C4SiTa2V in P3m1 was studied in PET-OMAD-S (machine-learned potential), where its stiffness matrix element C44 equals 55.01 GPa, its νH equals 0.338, its polycrystalline longitudinal sound velocity equals 6.174 km/s, its polycrystalline transverse sound velocity equals 3.053 km/s and its Debye temperature from elastic constants equals 440.7 K.
Within optB88-vdW, tetradymite-type Bi2SeTe2 is found to have a B0 of 30 GPa. As measured, Bi2SeTe2 (alloy, R-3m) has a bulk modulus of 38.3 GPa (synchrotron powder diffraction).
Within HSE06+D3, BiS2Sb3Se2Te2 in Pm is found to have an average volume per atom of 28.9 Å³ per atom.
Br3IrTe6 in R-3c was studied in r2SCAN+rVV10, where its directional harmonic mean hole mass ⟨1/mh*⟩⁻¹ equals 0.679 m0.
Within mBEEF, Cr3Rh13 in Amm2 (pressure: 8 GPa) is found to have a density of states N(E) averaged over approximately EF ± 0.4 eV of 0.984 states/eV per atom and a near-EF spin polarization of 11.86 %.
HfCr4In3 in P4/mmm was studied in WC, where its magnetization M equals 1.25 μB per atom.
B2Ni4PdPt in Amm2 (-0.8% equibiaxial strain in (001)) was studied in HSE (remark: doubtful: it relaxed to a cell whose proportions differ from the given one's by over 8%), where its average volume per atom equals 10.3 Å³ per atom.
Within r²SCAN, Nb3Ni2 in P63/mmc is found to have a B0 of 174 GPa.
ordered Al0.5Ga0.5VO4 in Cm was studied in MACE-MPA-0 (machine-learned potential), where its B0 equals 134 GPa.
Rb2CsNbO4 in I-42m was studied in GGA-PBEsol, where its average volume per atom equals 24.4 Å³ per atom.
Within HSE, Ru6Si5Ti in Cmmm (uniaxial strain ∥ [010]: -0.5%) is found to have an average volume per atom of 12.4 Å³ per atom.
Within r²SCAN, Cu4MnS5 in I-4 (+2% equibiaxial strain in (001)) (remark: doubtful: the smearing may have much effect on the result) is found to have a magnetization M of 0.11 μB per atom.
Within r²SCAN, A15 AuNb3 (+3% equibiaxial strain in (111)) is found to have a density of states N(E) averaged over approximately EF ± 0.2 eV of 1.347 states/eV per atom and an average in-plane stress (tensile positive) of 5.873 GPa.
NbCl4 in C2/m was studied in GLLB-SC, where its theoretical minimum direct band gap equals 1.982 eV.
C5H5BrClN in Pca21 was studied in r²SCAN, where its electron effective mass m* equals 3.52 m0.
Within SevenNet-l3i5 (machine-learned potential), Ba6O8Ti in Fm-3m is found to have a lowest zone-center optical phonon frequency (negative if imaginary) of -122.4 1/cm.